Mn2SeTe (space group Pmmn), +1% biaxial strain in the (001) plane / PBEsol (remark: not the ground state) / density of electronic states g(E) within roughly 0.2 eV on either side of the Fermi level: 0.659 states/eV per atom / spin polarization near the Fermi level: -29.29 % / maximum local spin moment: 3.860 μB / strain energy: 1.015 meV/atom / average in-plane stress (tensile positive): 1.091 GPa
WC-type ZrSe (space group P-6m2) / r²SCAN / elastic constant C33: 249.9 GPa / elastic constant C44: 121.6 GPa / VRH Poisson's ratio: 0.243 / polycrystalline longitudinal sound velocity: 5.726 km s⁻¹ / vt (polycrystal): 3.336 km s⁻¹ / Debye temperature from elastic constants: 405.1 K
Hg₂Ga₂S₃Te (space group Pm) / PET-OMat-S (machine-learned potential) (remark: without LO-TO splitting) / highest Γ-point phonon frequency: 323 1/cm
monteponite (cadmium oxide), -4.5% uniaxial strain along [001] / PBEsol / volume: 12.8 A^3/atom [experimental value: unstrained CdO (Fm-3m): volume = 12.95 Å³/atom (diffraction)]
carbon ditelluride (space group Pbcn), at 1 GPa / r²SCAN+D3(BJ) / volume: 31.3 A^3/atom
triclinic CuWO4 (space group P-1), +3% uniaxial strain along [001] / SOGGA / volume: 11.1 A^3/atom [experimental value: unstrained CuWO4 (P-1): volume = 11.10 Å³/atom (diffraction)]
Li₂CdSiSe₄ (space group Pmn2₁) / evGW0@PBEsol / absorption edge at α = 10 μm⁻¹: 4.256 eV / R at 589 nm: 15.44 % / 589 nm refractive index: 2.294 / Im(ñ) at 589 nm: 0.000 / 193 nm refractive index: 2.517 / Im(ñ) at 193 nm: 1.345
Cr₂Ru (space group Fd3̄m), at 3 GPa / GAM / volume: 12.1 A^3/atom
TiGeSi₂O₈ (space group Pm) / DD-r²SCANH / computed VBM–CBM gap: 3.71 eV
vanadium(III) bromide (space group C2/m), spins ferromagnetic / r²SCAN / computed VBM–CBM gap: 0.34 eV
Cd₅Hg₃S₈ (space group P3m1), +1.6% biaxial strain in the (11-20) plane, other dimensions held / HSE06 / computed Eg (direct): 1.141 eV
ZrNi₂Si₂ (space group I4/mmm), -1% biaxial strain in the (001) plane / r²SCAN / volume: 13.4 A^3/atom [experimental value: unstrained ZrNi2Si2 (I4/mmm): volume = 13.61 Å³/atom (diffraction)]